Calculations on NiTe2Y3 (#12) with DFT (r2SCAN) yield a shear modulus of 27 GPa and a Young's modulus of 70 GPa.
With DFT (r2SCAN), we obtain for CaThB4C2 (R-3m) a shear modulus of 100 GPa and a Young's modulus of 242 GPa.
With r2SCAN+rVV10, we obtain for CaF12Ta2 (#148) a shear modulus of 12 GPa and a Young's modulus of 29 GPa.
With DFT (PBEsol), we obtain for Ca2Ge3Ir (#191) a shear modulus of 39 GPa and a Young's modulus of 98 GPa.
With DFT (r2SCAN), we obtain for C2HfW (#160) a shear modulus of 216 GPa and a Young's modulus of 526 GPa.
Calculations on B7N11O2S4Sr8 (#5) with r2SCAN+rVV10 yield a shear modulus of 33 GPa and a Young's modulus of 83 GPa.
With DFT (r2SCAN), we obtain for Co4NiPt4 (#12) a shear modulus of 81 GPa and a Young's modulus of 217 GPa.
Calculations on C4TiW3 (#166) with DFT (r2SCAN) yield a shear modulus of 265 GPa and a Young's modulus of 639 GPa.
Calculations on PtZn15Sn8Si8P32 (P-4) with DFT (r2SCAN) yield a shear modulus of 49 GPa and a Young's modulus of 123 GPa.
As measured, LaNi5 (P6/mmm) has a shear modulus of 55.5 GPa (single crystal) and a Young's modulus of 162.8 GPa (0 K, resonant ultrasound). Calculations on CaCu5-type LaNi5 (#191) with DFT (r2SCAN) yield a shear modulus of 63 GPa and a Young's modulus of 165 GPa.
Calculations on Sc3Nb2Si3 (P63/mcm) with DFT (PBEsol) yield a shear modulus of 91 GPa and a Young's modulus of 223 GPa.
Calculations on Rb3Se17Sn4Y18 (#1) with DFT (r2SCAN) yield a shear modulus of 36 GPa and a Young's modulus of 89 GPa.